Computed values

Formula, Symmetry, Case, Theory, B0 [GPa], expt.
Be3CrSc2, P6_3/mmc, -, r2SCAN, 85, -
Al2Sr3O5Cl2, I4/mmm, spin-unpolarized, r2SCAN, 61, -
natisite-type TiLi2GeO5, -, -, r2SCAN, 103, -
GdBO3, Pnma, -, r2SCAN+rVV10, 134, "GdBO3 (monoclinic pseudo-vaterite, C2/c): bulk modulus 170 GPa (nanostructure, 300 K, synchrotron powder XRD in diamond anvil cell)"
VNiN, P4/nmm, -, r2SCAN, 217, -
NiPrGe, P6_3/mmc, -, PBE, 90, -
MoV2N3, R-3m, -, PBE, 337, -
V3S, I-42m, -, PBE, 199, -
TiCuSn, P63/mmc, -, r2SCAN, 125, -
InIr3S6, R3, -, r2SCAN, 143, -
anti-NiAs-type RhB, -, -, r2SCAN, 295, -
Ti4Mg4B6O5, P-3m1, -, PBE, 197, -
InLu, Pm-3m, -, r2SCAN, 64, -
Pt2GdSi2, P4/nmm, -, r2SCAN, 164, -
Cr2Ho2C3, C2/m, -, PBE, 161, -
NbTi2B6, P6/mmm, -, r2SCAN, 274, -
AlSiCN, P3m1, -, r2SCAN, 217, -
rutile MnF2, -, -, r2SCAN+U, 94, "bulk modulus 89.44 GPa (rutile, 293 K, adiabatic, Hill average of single-crystal constants, pulse ultrasonic)"
NaClO4, I-42m, -, r2SCAN, 27, -
CoNi2O6, P-31m, -, r2SCAN+rVV10, 85, -
AlInZn2O5, P6_3mc, -, r2SCAN, 177, -
Pt3BaSe4, Pm-3n, spin-unpolarized, r2SCAN, 96, -
BiRbSe2, R-3m, -, r2SCAN+rVV10, 38, -
SrGeTeO6, P312, -, r2SCAN+rVV10, 116, -